Computed values

crystal, symmetry, experiment, functional, energy of formation [eV/atom]
Ti2Ga, P63/mmc, "formation enthalpy = -117 kJ/mol (give or take 0.015, by high-temperature direct synthesis calorimetry)", RPBE, -0.38
orthorhombic palladium diselenide, Pbca, -, r²SCAN0, -0.45
rocksalt barium monoxide, -, formation enthalpy = -553.5 kJ/mol, SCAN, -2.79
B1 hafnium monocarbide, -, formation enthalpy = -52.3 kcal/mol (298 K), HSE06, -1.02